Simulation summary

With PET-OMAD-S (machine-learned potential), we obtain for hexagonal Mn3Ir intermetallic (P63/mmc) (+1.6% biaxial strain in the (10-10) plane) a volume of 11.5 Å³ per atom.
Calculations on trigonal GaAl5PAs5 (P3m1) (-2.25% biaxial strain in the (0001) plane) with SevenNet-l3i5 (machine-learned potential) yield a volume of 18.0 Å³ per atom.
Calculations on trigonal GeSi5C6 (P31m) with DFT-PBE yield a volume of 10.8 Å³ per atom.
Calculations on trigonal tin nitride (Sn3N4) (P31c) with DFT-PBE yield a volume of 17.4 Å³ per atom.
Calculations on Ge2ScSb3Se8 (C222) with MACE-MPA-0 (machine-learned potential) yield a volume of 26.0 Å³ per atom.
With DFT-r2SCAN, we obtain for tetragonal tin lead germanide (SnPb2Ge3) (I-4m2) a volume of 31.0 Å³ per atom.
With DFT-PBE, we obtain for orthorhombic CrFeBP (Pmn21) a volume of 9.8 Å³ per atom.
With GFN1-xTB (tight binding), we obtain for monoclinic Ge5Sn (P2/m) (-1.2% biaxial strain in the (001) plane) a volume of 25.1 Å³ per atom.
With DFT-PBEsol, we obtain for tetragonal HfZrSi2O8 (I-4m2) a volume of 10.8 Å³ per atom.
With DFT-PBEsol, we obtain for orthorhombic CoZnSiO4 (Imma) a volume of 9.7 Å³ per atom.
Calculations on orthorhombic potassium strontium lanthanum oxide (K2Sr3La2O7) (Immm) (-1.2% uniaxial strain along [100]) with PET-OMAD-S (machine-learned potential) yield a volume of 18.0 Å³ per atom.
With DFT-PBEsol, we obtain for orthorhombic Ru3Cu2NiAl6 intermetallic (Cmmm) (-2.4% uniaxial strain along [010]) a volume of 12.7 Å³ per atom.
Calculations on rhombohedral lithium indium chloride (LiInCl4) (R-3m) with DFT-PBE yield a volume of 23.6 Å³ per atom.
Calculations on tetragonal TaTiRu3Co3 intermetallic (P4mm) (-1% biaxial strain in the (001) plane) with DFT-r2SCAN yield a volume of 12.8 Å³ per atom.
Calculations on cubic Hg4Se3S (P-43m) (-2.4% biaxial strain in the (001) plane) with PBE+D3(BJ) yield a volume of 28.5 Å³ per atom.
With DFT-PBE, we obtain for rhombohedral V2CrCo6Ni3 intermetallic (R-3m) a volume of 10.9 Å³ per atom.
With DFT-r2SCAN, we obtain for monoclinic gallium aluminum antimonide (GaAlSb2) (C2/m) (+2% biaxial strain in the (001) plane) a volume of 23.8 Å³ per atom.
With PET-OMat-S (machine-learned potential), we obtain for hexagonal lithium zinc tantalum oxide (Li2ZnTaO4) (P-6m2) a volume of 11.4 Å³ per atom.
With DFT-PBE, we obtain for orthorhombic platinum palladium silicide (PtPd5Si3) (Amm2) a volume of 14.6 Å³ per atom.
With DFT-PBE, we obtain for orthorhombic SiGeO4 (Cmmm) a volume of 8.9 Å³ per atom.
Calculations on orthorhombic Si2GeO6 (C222) (+0.8% biaxial strain in the (001) plane) with PET-OMat-S (machine-learned potential) yield a volume of 15.0 Å³ per atom.
Calculations on NaSbF4 (R-3m) with DFT (LDA) yield a volume of 13.4 Å³ per atom. In experiments on NaSbF4 (P21/c), the volume is 15.89 Å³/atom (diffraction).
With vdW-DF-cx, we obtain for cubic BaZrO3 (Pm-3m) (-1.6% uniaxial strain along [110]) a volume of 14.7 Å³ per atom. In the lab, unstrained BaZrO3 (Pm-3m) shows a volume of 14.73 Å³/atom (diffraction).
With MACE-MPA-0 (machine-learned potential), we obtain for PtNi3GeSi3 (Pm) (+1% uniaxial strain along [100]) a volume of 13.3 Å³ per atom.